First-principles data

We ran MACE-MPA-0 (machine-learned potential) on Sr2CuO2F2 [I4/mmm, no. 139] (remark: without LO-TO splitting) and found that its highest-frequency Γ mode without LO–TO splitting is 414 cm^-1. When AlB3P2Sb2 [Cmm2, no. 35] is calculated with r²SCAN (remark: without LO-TO splitting), the highest-frequency Γ mode without LO–TO splitting is 632 cm^-1. We ran GFN1-xTB (tight binding) on gallium nitride (shear strain of +4.5% between the [1-100] and [11-20] directions) (remark: without LO-TO splitting) and found that its highest-frequency Γ mode without LO–TO splitting is 461 cm^-1. Experiment gives unstrained GaN (P63mc) a highest zone-centre phonon of 692 cm⁻¹ (300 K, inelastic x-ray scattering). When stannite Cu2HgSnSe4 [I-42m, no. 121] (shear strain of +3% between the [001] and [110] directions) is calculated with r²SCAN (remark: without LO-TO splitting), the highest-frequency Γ mode without LO–TO splitting is 229 cm^-1. When Sr2Bi2O7 [Imma, no. 74] (-1.6% [001] uniaxial strain) is calculated with r²SCAN (remark: without LO-TO splitting), the highest-frequency Γ mode without LO–TO splitting is 681 cm^-1. We ran r²SCAN on Hg3CdSe2Te2 [R3m] (remark: without LO-TO splitting) and found that its highest-frequency Γ mode without LO–TO splitting is 166 cm^-1. When Ca2SCl2 [P-3m1, no. 164] is calculated with HSE06+D3(BJ) (remark: without LO-TO splitting), the highest-frequency Γ mode without LO–TO splitting is 301 cm^-1. When lead dioxide [I4_1/amd, no. 141] (-1.5% (100) biaxial strain) is calculated with DFT-LDA (remark: without LO-TO splitting), the highest-frequency Γ mode without LO–TO splitting is 695 cm^-1. In the lab, unstrained PbO2 (P42/mnm) shows a highest zone-centre phonon of 653 cm⁻¹ (Raman).